Computed values

compound	symmetry	system	method	calculated Eg [eV]	expt.
Ba3I5Cl	Amm2	-	hybrid DFT (HSE06)	3.9	-
wurtzite-stannite Cu2CdGeS4	-	-	hybrid DFT (HSE06)	1.7	band gap 2.05 eV (orthorhombic wurtzite-like, quoted from earlier experiment)
BiCl3	P63/m	-	optB86b-vdW	3.0	-
CuZnP	F-43m	-	hybrid DFT (HSE06)	0.7	-
CsGaCl4	I41/a	start: r²SCAN	GW (G0W0@r2SCAN)	8.0	-
Li3TiS3Br	Pmm2	-	GW (G0W0@r2SCAN)	2.3	-
GeTe	P63mc	-	HSE06+D3	0.7	GeTe (amorphous): optical gap 0.7 eV (298 K, Tauc gap)
LaIrGa2	Cmcm	-	DFT (r2SCAN)	0.0	-
TlAuTe	P213	-	hybrid DFT (HSE06)	1.1	-
Ba(N3)2	C2/m	-	hybrid DFT (HSE06)	3.8	-
Li3MgZrN3	R3m	-	hybrid DFT (HSE06)	2.4	-
AgZnNb3O9	Cc	-	hybrid DFT (HSE06)	2.8	-
cubic K2SiH6	Fm-3m	-	r2SCAN+rVV10	2.5	-
CaAlGeH	P3m1	-	hybrid DFT (HSE06)	1.0	-
ZnB2S4	I-4	-	hybrid DFT (HSE06)	3.7	-
TlBa2BiS4	Cm	-	an optimally tuned hybrid with spin-orbit coupling	1.5	-
CaFe2P2	I4/mmm	-	DFT (PBE)	0.0	-
PdPtCuGa	P4/nmm	-	DFT (r2SCAN)	0.0	-
Ba3Au2F4	Cmmm	-	hybrid DFT (HSE06)	0.0	-
RbAsF6	R-3	-	DFT (r2SCAN)	6.5	-
ThTe2	Fm-3m	-	hybrid DFT (HSE06)	1.2	-
WSi2N4	R3m	-	DD-r2SCANH with spin-orbit coupling	2.8	-
SiAsCl2	C2/m	-	DD-RSH-CAM with spin-orbit coupling	3.8	-
delafossite AgScO2	-	-	DFT (r2SCAN)	2.5	optical gap 3.8 eV (powder, diffuse reflectance)